DFT results

Measurements on ZnS (sphalerite, F-43m) find a band gap of 3.8 eV (p-type). According to HSE06, rhombohedral ZnS (zinc sulphide) (R3m) has a calculated min. direct gap of 3.427 eV.

According to r2SCAN+D3(BJ)-ATM, trigonal SnC (tin carbide) (P3m1) ((0001) biaxial strain, ε = +1.6%) has a calculated min. direct gap of 0.848 eV.

At the LDA level, orthorhombic cesium lead tribromide (-2.4% [100] uniaxial strain) shows a calculated min. direct gap of 2.751 eV.

At the HSE06 level, trigonal RbLiTeF6 (P312) shows a calculated min. direct gap of 5.370 eV.

According to LC-ωPBE, monoclinic Ag2CdGeS3Se (Cm) has a calculated min. direct gap of 6.207 eV.

At the r²SCAN level, cubic Cs2NaInH6 (Fm-3m) (4.5 GPa) shows a calculated min. direct gap of 2.506 eV.

According to HSE06, trigonal Hf3Pt2SSe9 (P3m1) has a calculated min. direct gap of 1.647 eV.

According to HSE06, monoclinic CsHS (cesium hydrogen sulfide) (P2_1/m) (in the unit cell of CsHSe) has a calculated min. direct gap of 4.045 eV.

At the r²SCAN level, monoclinic BeMg3SeTeS2 (Cm) (+0.8% [010] uniaxial strain) shows a calculated min. direct gap of 3.176 eV.

At the WC level, ScAlN2 (I41/amd) (at 8 GPa) shows a calculated min. direct gap of 0.938 eV.

At the HSE06 level, tetragonal ordered Si0.125Ge0.875 (P-4m2) (-1% [110] uniaxial strain) shows a calculated min. direct gap of 1.084 eV, a strain-induced change in total energy of 0.766 meV per atom and a uniaxial stress σ (positive in tension) of -1.085 GPa.

Experimentally, unstrained SiC (cubic, F-43m) has a smallest direct gap of 6.0 eV (300 K). According to HSE06, wurtzite silicon carbide (+1.2% [11-20]/[1-100] shear strain) has a calculated min. direct gap of 5.069 eV.

At the DD-r2SCANH level, trigonal ordered In0.5Al0.5P0.5As0.5 (P3m1) (3 GPa) shows a calculated min. direct gap of 2.422 eV.

At the DD-RSH-CAM level, trigonal Sr3Se2Te (P-3m1) shows a calculated min. direct gap of 3.625 eV.

According to HSE06, Cs2Na2HfTe4 (C222) has a calculated min. direct gap of 2.920 eV and a directional harmonic mean hole mass ⟨1/m_h*⟩⁻¹ of 0.981 m₀.

According to evGW0@r2SCAN, trigonal B6P2AsSb3 (P3m1) has a calculated min. direct gap of 1.475 eV.

According to PBEsol, trigonal SrSn2Te3 (P-3m1) (in the unit cell of CaSn2Te3) has a calculated min. direct gap of 0.462 eV.

According to PBE0, MgAg2SnTe4 (I-4) (+2.4% uniaxial strain along [100], other dimensions held) has a calculated min. direct gap of 1.669 eV.

According to DSH, Ba3In2O6 (I4/mmm) has a calculated min. direct gap of 4.074 eV.

According to LDA, hexagonal ordered In0.25Al0.75Se (P6_3mc) (4.5 GPa) has a calculated min. direct gap of 1.668 eV.

At the optB88-vdW level, cubic ordered In0.25Al0.75As (P-43m) (+0.8% [001] uniaxial strain) shows a calculated min. direct gap of 1.458 eV.

At the PBEsol level, orthorhombic Pb3SO4I2 (Amm2) shows a calculated min. direct gap of 1.385 eV.

At the GW (G₀W₀@HSE06) level, rhombohedral Y2In2GaN5 (R-3m) ((10-10) biaxial strain, ε = -2.25%) shows a calculated min. direct gap of 2.554 eV.

According to HSE06, Al4ZrTiO10 (Amm2) has a calculated min. direct gap of 5.162 eV.

According to HSE06, ZnIn2SnN4 (I-42m) has a calculated min. direct gap of 0.849 eV.

According to r²SCAN, Zn2Cd2SeTe3 (C2) has a calculated min. direct gap of 1.298 eV.

At the GW (G₀W₀@r2SCAN) level, Pb7SnS8 (Fm-3m) shows a calculated min. direct gap of 0.188 eV.

Experiment gives Cd0.8Hg0.2Te (alloy, F-43m) at ambient pressure a band gap of 1.05 eV (300 K, optical transmission). According to LDA, rhombohedral ordered Cd0.8Hg0.2Te (R3m) (8 GPa) has a calculated min. direct gap of 0.404 eV.

According to LDA, trigonal KAgZrF6 (P312) (5 GPa) has a calculated min. direct gap of 2.842 eV.

Measurements on unstrained WS2 (P63/mmc) find a smallest direct gap of 1.97 eV (spectroscopic ellipsometry). At the HSE06+D3(BJ) level, 2H-tungsten disulphide (P6_3/mmc) (+2% [11-20] uniaxial strain) shows a calculated min. direct gap of 2.145 eV.

At the DD-RSH-CAM level, triclinic AuBr3 (gold tribromide) (P-1) (3 GPa) shows a calculated min. direct gap of 1.750 eV.

According to DD-r2SCANH, orthorhombic ordered SrS0.25Se0.75 (Pmmm) has a calculated min. direct gap of 3.921 eV.